Simulation summary

## Fe15Ge8O36 (space group P-1)
r²SCAN+U results
mean atomic volume: 11 Å³/atom

## PbGe3Se4 (space group Pm)
r2SCAN meta-GGA results
ρ: 5.96 g cm⁻³
E_hull (compound itself excluded from the hull): 55 meV/atom
crystal binding energy relative to isolated atoms: 3.37 eV per atom

## NaUF6 (space group Fm-3m)
HSE06 hybrid DFT results
calculated direct band gap: 4.36 eV
calculated band gap with SOC: 4.04 eV

## ThPdGa5 (space group P4/mmm), (001) surface
r2SCAN meta-GGA results
E_surf: 1.0 J/m^2

## LaPt2Si2(100) (space group P4/nmm, #129)
r2SCAN meta-GGA results
E_surf: 1.3 J/m^2

## two-layer pseudowollastonite (CaSiO3) (space group C2/c)
r²SCAN+rVV10 results
bulk modulus B: 93 GPa
expt.: bulk modulus = 76 GPa (single crystal, single-crystal XRD in diamond anvil cell to 13.6 GPa)

## ScIr32In15B32(20-1) (space group C2/m, #12)
r2SCAN meta-GGA results
E_surf: 1.8 J/m^2

## Ba2SrTeO6 (space group R-3, #148)
r2SCAN meta-GGA results
clamped-ion permittivity ε_∞ computed with the r2SCAN functional: 3.63

## Sc4GeN3 (space group P63/mmc)
r²SCAN+rVV10 results
formation enthalpy: -1.9 eV per atom

## NaSr2Pd (space group C2/m, #12)
r2SCAN meta-GGA results
formation enthalpy: -0.3 eV per atom

## RbFe2P2 (space group I4/mmm, #139), interstitial S atom
r2SCAN meta-GGA results
binding energy of an extra sulfur atom to the host lattice: 0.07 eV
partial atomic volume of a single added S atom: 27.2 Å^3
net spin moment change of the simulation cell after inserting one sulfur atom: 0.00 μB

## C2O2N2Br2 (space group P2_12_12_1, #19)
r²SCAN+rVV10 results
formation enthalpy: 0.2 eV per atom

## Ga4SnSb2Se (space group I-4)
r2SCAN meta-GGA results
bulk modulus B: 51 GPa

## barium tetratitanate (BaTi4O9) (space group Pmmn, #59), (001) facet
r²SCAN+U results
valence band maximum below the vacuum level: 7.4 eV

## NbSn(101) (space group Pnma, #62)
r2SCAN meta-GGA results
E_surf: 0.9 J/m^2

## Ta3W (space group Immm)
revTPSS results
calculated band gap: 0.0 eV

## AgMg2InSe4 (space group Pmn2_1, #31)
HSE06 hybrid DFT results
mean atomic volume: 27 Å³/atom

## CdGa4As4S (space group I-4)
r2SCAN meta-GGA results
mean atomic volume: 23 Å³/atom

## AgMoO2(AsO4) (space group P2_12_12_1, #19)
r2SCAN meta-GGA results
shear modulus G: 25 GPa
Young's modulus E: 61 GPa

## Pb7CdSn8Te16 (space group Cm, #8), nonmagnetic calculation
HSEsol results
ρ: 7.43 g cm⁻³

## LiBe4P3 (space group R-3m)
r2SCAN meta-GGA results
mean atomic volume: 13 Å³/atom

## NaErTi2O6 (space group Pmn2_1, #31)
r2SCAN meta-GGA results
shear modulus G: 88 GPa
Young's modulus E: 227 GPa

## Cs2HfAs2O8 (space group Pnma)
HSE06 hybrid DFT results
calculated band gap: 5.3 eV

## Mn2FeSn3 (space group Cmmm, #65)
r2SCAN meta-GGA results
formation enthalpy: 0.0 eV per atom

## Zn3TeS2 (space group Cc)
r2SCAN meta-GGA results
ρ: 4.82 g cm⁻³
E_hull (compound itself excluded from the hull): 42 meV/atom
crystal binding energy relative to isolated atoms: 2.90 eV per atom

## ThSi2-type yttrium disilicide(105)
BEEF-vdW, on RPBE's structures results
H adsorption energy (BEEF-vdW): 0.20 eV
BEEF-vdW-computed energy of adsorption for CO: -0.67 eV
hydrogen adsorption energy minus CO adsorption energy calculated with the BEEF-vdW functional: 0.87 eV

## CuCd2AlSe4 (space group I-4, #82)
HSE06 hybrid DFT results
calculated direct band gap: 1.68 eV
calculated band gap with SOC: 1.60 eV

## Tb2Au2Zn15(11-20) (space group R-3m, #166)
r2SCAN meta-GGA results
E_surf: 1.2 J/m^2

## LaRhH (space group Cmcm, #63)
r2SCAN meta-GGA results
shear modulus G: 30 GPa
Young's modulus E: 81 GPa

## PaFeAl(310) (space group C2/m, #12), nonmagnetic calculation
r2SCAN meta-GGA results
E_surf: 1.6 J/m^2

## Ta2Ga (space group I4/mcm), (211) surface
r2SCAN meta-GGA results
workfunction: 4.5 eV

## RbPbAsO4 (space group P21/m)
HSE06 hybrid DFT results
calculated direct band gap: 4.64 eV
calculated band gap with SOC: 4.45 eV